Calculations on LuSe2 in Pmmn (-1.5% uniaxial strain along [100]) with PBEsol yield an average DOS within approximately ±0.4 eV of the Fermi level of 0.159 states/eV per atom and an axial stress under uniaxial loading (tensile positive) of -1.350 GPa.

Calculations on 2H-TaLiS<sub>2</sub> in P6<sub>3</sub>/mmc (uniaxial [1-100] strain of -1%) with PBEsol yield a harmonic mean of the directional hole effective masses of 0.620 m₀, a strain-induced change in total energy of 1.038 meV/atom and an axial stress under uniaxial loading (tensile positive) of -1.985 GPa.

Calculations on ZnCd<sub>2</sub>PbSe<sub>4</sub> in Pm with r2SCAN yield a formation energy per atom of -0.67 eV atom⁻¹.

With PBEsol, we obtain for B6As in R-3m (+1.5% shear strain between [0001] and [11-20]) a m<sub>e</sub>* of 0.34 m₀.

Calculations on NbTi<sub>2</sub>Se<sub>3</sub>Te<sub>3</sub> in P3m1 with r²SCAN+rVV10 yield a formation energy per atom of -0.95 eV atom⁻¹.

Calculations on Hg<sub>3</sub>MgSe<sub>3</sub>Te in Amm2 with r2SCAN yield a lattice constant a of 4.417 angstrom, a unit cell dimension b of 8.815 angstrom, a c-axis length of 12.44 angstrom, a mass density of 6.792 g cm⁻³ and a mean nearest-neighbour distance of 2.673 angstrom.

With r²SCAN+D3(BJ), we obtain for CuSrSeF in P4/nmm a formation energy per atom of -2.29 eV atom⁻¹.

Calculations on Cd<sub>3</sub>Hg<sub>2</sub>SnSe<sub>6</sub> in C2 with HSE06 yield an average DOS within approximately ±0.4 eV of the Fermi level of 0.109 states/eV per atom.

Calculations on OsNaOBr<sub>4</sub> in C2/m with rev-vdW-DF2 yield a formation energy per atom of -0.96 eV atom⁻¹.

Calculations on Ru3AlCo3 in R3m (-1.2% uniaxial strain along [0001]) with PBEsol (remark: not the ground state) yield a lattice constant a of 2.639 angstrom, a c-axis length of 42.44 angstrom, a mass density of 9.870 g cm⁻³, a mean nearest-neighbour distance of 2.501 angstrom, a shortest Al nearest-neighbour distance of 2.589 angstrom and a distance from Al to its farthest first-shell neighbor of 2.639 angstrom.

With PBEsol, we obtain for CuAlBr4 in I-4 (on the lattice of CuGaBr4) an elastic tensor component C<sub>33</sub> of 20.84 GPa, an elastic tensor component C<sub>44</sub> of 10.71 GPa, a Poisson's ratio (Hill) of 0.180, a longitudinal wave speed c<sub>L</sub> in a polycrystal of 2.098 km s⁻¹, a v<sub>t</sub> (polycrystal) of 1.311 km s⁻¹ and a θ<sub>D</sub>^el of 139.7 K.

Calculations on Cu<sub>2</sub>MgSiS<sub>2</sub>Se<sub>2</sub> in C2 with PBEsol yield a cell volume per atom of 19.9 A^3/atom.

With r2SCAN, we obtain for Co4Pd5Ni in P2/m an average DOS within approximately ±0.2 eV of the Fermi level of 0.861 states/eV per atom, a spin polarization near E<sub>F</sub> of -68.18 % and a largest atomic spin magnetic moment of 2.119 Bohr magnetons.

Calculations on MnCaF<sub>6</sub> in R-3 with PET-OMat-S+D3(BJ) (machine-learned potential) yield an elastic tensor component C<sub>44</sub> of 33.19 GPa, a Poisson's ratio (Hill) of 0.153, a longitudinal wave speed c<sub>L</sub> in a polycrystal of 3.747 km s⁻¹, a v<sub>t</sub> (polycrystal) of 2.399 km s⁻¹ and a θ<sub>D</sub>^el of 321.9 K.

With HSE06+D3, we obtain for Mo3S4Se2 in Cm (+1.5% biaxial strain in the (001) plane) a computed energy gap of 1.52 eV.

Calculations on SbSeBr (antimony selenobromide) in P3m1 with HSE06+D3 yield a cell volume per atom of 30.3 A^3/atom.

With SCAN, we obtain for Bi<sub>2</sub>MgO<sub>6</sub> in C2/m a computed energy gap of 0.20 eV. As measured, Bi2MgO6 (trirutile, P42/mnm) has a band gap of 1.66 eV (powder, UV-Vis diffuse reflectance).

With r2SCAN, we obtain for Zn<sub>3</sub>PdBa in Pm-3m (2 GPa) an average DOS within approximately ±0.2 eV of the Fermi level of 0.447 states/eV per atom.

Calculations on NbNaCs<sub>2</sub>OH<sub>5</sub> in I4mm with r2SCAN (remark: doubtful: the average over energy may be far from the value at the Fermi level itself, and can even change the other way) yield an average DOS within approximately ±0.2 eV of the Fermi level of 0.503 states/eV per atom.

Calculations on Pd<sub>3</sub>IrFe<sub>4</sub> in P4/mmm with r2SCAN yield an average DOS within approximately ±0.2 eV of the Fermi level of 0.771 states/eV per atom, a spin polarization near E<sub>F</sub> of -57.05 % and a largest atomic spin magnetic moment of 3.306 Bohr magnetons.

Calculations on Pb<sub>3</sub>Si<sub>13</sub> in R3m (uniaxial ε_[0001] = +3%, ε<sub>⊥</sub> = 0) with r2SCAN yield a mean nearest-neighbour distance of 2.433 angstrom, a shortest Pb nearest-neighbour distance of 2.590 angstrom and a distance from Pb to its farthest first-shell neighbor of 2.736 angstrom.

With HSE06, we obtain for Al<sub>6</sub>Co<sub>5</sub>Ir in Cmmm a formation energy per atom of -0.57 eV atom⁻¹.

Calculations on Ni<sub>2</sub>FeTa in P4/mmm with BEEF-vdW yield a formation energy per atom of -0.21 eV atom⁻¹.

Calculations on ZnNi<sub>3</sub>La<sub>2</sub>Sb<sub>4</sub> in P-4m2 with BLYP (remark: doubtful: it includes the strain energy of another functional's geometry) yield a formation energy per atom of -0.47 eV atom⁻¹.